Simulation summary

1. TaPd (P4/nmm, no. 129), -1.6% uniaxial deformation along [100]: HISS average volume per atom 16.2 A^3/atom
2. CaAlLaAg (P4mm): DFT (PBEsol) average volume per atom 25.4 A^3/atom
3. Zr2N2Se (C2/m): HSE06 hybrid DFT average volume per atom 15.2 A^3/atom
4. CdSnSe2 (P4/mmm, no. 123): PET-OMat-S (machine-learned potential) average volume per atom 25.8 A^3/atom
5. Cu3N (Pm-3m, no. 221): r²SCAN+rVV10 average volume per atom 13.4 A^3/atom; vs expt.: volume = 13.87 Å³/atom (diffraction)
6. PdCu4Sb (F-43m, no. 216), at 4 GPa: r2SCAN meta-GGA average volume per atom 13.4 A^3/atom
7. ordered Sr2OI1.5Br0.5 (Cm, no. 8): DFT (PBEsol) average volume per atom 29.7 A^3/atom
8. GeO2 (Pnma, no. 62): DFT (PBEsol) average volume per atom 12.2 A^3/atom; vs expt.: GeO2 (P42/mnm): volume = 9.23 Å³/atom (diffraction)
9. La3Y3Bi3Te2Se (Cm, no. 8), at 3 GPa: r2SCAN meta-GGA average volume per atom 30.6 A^3/atom
10. MgPtCuIn (F-43m, no. 216): PET-OMAD-S (machine-learned potential) average volume per atom 16.0 A^3/atom
11. YZrF6 (Fm-3m, no. 225): SevenNet-0 (machine-learned potential) average volume per atom 20.4 A^3/atom
12. L12 PtPd3, (001)-plane biaxial strain: -2%: optB86b-vdW average volume per atom 14.8 A^3/atom
13. IBrCl2 (P-1, no. 2), at 4 GPa: r²SCAN+D4 average volume per atom 26.4 A^3/atom
14. TeSe2 (C2): rVV10 (remark: doubtful: it relaxed to a cell whose proportions differ from the given one's by over 8%) average volume per atom 29.4 A^3/atom
15. Be3CdTe4 (P-43m): HSE06 hybrid DFT average volume per atom 25.4 A^3/atom
16. Cd5Cu (P-3m1): r2SCAN meta-GGA average volume per atom 19.8 A^3/atom
17. Ag3BiSe4 (C2/m, no. 12): DFT (PBEsol) average volume per atom 22.2 A^3/atom
18. LaInSi2 (P-3m1): PET-OMAD-S (machine-learned potential) average volume per atom 22.8 A^3/atom
19. MnP-type PdSi, (001)-plane biaxial strain: -3%: DFT (PBEsol) average volume per atom 14.1 A^3/atom; vs expt.: unstrained PdSi (Pnma): volume = 14.51 Å³/atom (diffraction)
20. zircon-type BiVO4, +1.6% uniaxial deformation along [100]: HSE06 hybrid DFT average volume per atom 14.4 A^3/atom; vs expt.: unstrained BiVO4 (I41/amd): volume = 14.63 Å³/atom (diffraction)
21. AgTlTe (P-6m2, no. 187): r2SCAN meta-GGA average volume per atom 31.0 A^3/atom; vs expt.: AgTlTe (Pnma): volume = 27.63 Å³/atom (diffraction)
22. Cu2CaCl4 (P-42m, no. 111): r2SCAN meta-GGA average volume per atom 24.9 A^3/atom
23. Sr2PtZn (P4/mmm, no. 123): MS-B86bl average volume per atom 27.7 A^3/atom
24. BaCaCuGa (R3m): PET-OMat-S (machine-learned potential) average volume per atom 32.5 A^3/atom